Calculated properties

(100) bismuth oxysulphide surface in I4/mmm, 5.7 Å film / PBE+D3 / computed band gap Eg 0.00 eV
zinc-blende InP in F-43m, (110) surface, 6.2 Å film / HSE06@PBE / computed band gap Eg 1.19 eV; vs experiment: bulk InP (cubic (-43m), F-43m): band gap 1.35 eV
Ag5Cl3I2 in Immm / HSE06@PBE / computed band gap Eg 1.92 eV
Pb2Si3C5 in C2, (100) surface, 15.0 Å film / PBE / computed band gap Eg 0.93 eV
(110) cubic aluminium nitride surface in F-43m, 12.4 Å film / HSE06 / computed band gap Eg 3.99 eV; vs experiment: bulk AlN (zinc blende, F-43m): band gap 5.34 eV (indirect)
(110) rutile hafnium(IV) oxide surface, 10.1 Å film / r²SCAN / computed band gap Eg 3.34 eV; vs experiment: bulk HfO2 (monoclinic, P21/c): band gap 5.8 eV
Ge1 Sb4 Sn1 Te8 in C2/m / HSE06@PBE (remark: doubtful: the step to a band edge, which was taken from another method's bands, may not hold here) / computed band gap Eg 0.29 eV
Al4 As5 In2 P1 in Cm / HSE06 / computed band gap Eg 1.94 eV
Ce2TeI2 in R-3m / PBE+D3(BJ) / computed band gap Eg 0.00 eV
Al1 Ga1 In2 O6 in Cm / HSE06@PBE / computed band gap Eg 3.81 eV
In2GaAs3 in I-4m2 / vdW-DF / computed band gap Eg 0.00 eV
w-BN in P63mc / HSE06 / computed band gap Eg 6.53 eV; vs experiment: BN (phase not stated): band gap 6.4 eV (300 K, indirect)
(010) ordered Cd0.5Zn0.5Se surface in Cm, 10.3 Å film / HSE06 / computed band gap Eg 2.62 eV; vs experiment: bulk Cd0.5Zn0.5Se (alloy, F-43m): band gap 2.1 eV (experimental value quoted from Adachi's 2009 compilation)
Bi2 In1 Sb1 Te6 in Pm, 2D form, 1 layer / HSE06 / computed band gap Eg 0.74 eV
(010) ferroelectric orthorhombic zirconium(IV) oxide surface, 10.2 Å film / HSE06@PBE / computed band gap Eg 5.02 eV; vs experiment: bulk ZrO2 (phase not stated): band gap 5.8 eV (indirect)
(11-20) N4 Nb2 Ta1 Zr1 surface in P3m1, 6.0 Å film / r²SCAN+D3(BJ)-ATM / computed band gap Eg 0.00 eV
2H-tungsten(IV) telluride, 2D form, 1 layer / rSCAN / computed band gap Eg 1.22 eV; vs experiment: WTe2 (1T', 6-layer polytype): band gap 0.06 eV (quantum spin Hall monolayer on bilayer graphene/6H-SiC, ARPES)
As1 Bi2 Sb1 Se1 Te5 in Pm / LDA / computed band gap Eg 0.00 eV
Ge1 N4 Si2 in P21/m / LDA / computed band gap Eg 3.47 eV
F1 La1 Te1 in P4/nmm / LDA / computed band gap Eg 0.44 eV
Hg2GeO4 in Fddd, sheet, 1 layer / HSE06@PBE / computed band gap Eg 4.14 eV
α-germanium(II) telluride / HSE06 / computed band gap Eg 0.63 eV; vs experiment: optical gap 0.5 eV
(11-20) rhombohedral BiAlO3 surface in R3c, 8.1 Å film / HSE06@PBE / computed band gap Eg 4.02 eV
(10-10) Se1 Sn3 Te2 surface in P-3m1, 15.1 Å film / HSE06 / computed band gap Eg 0.33 eV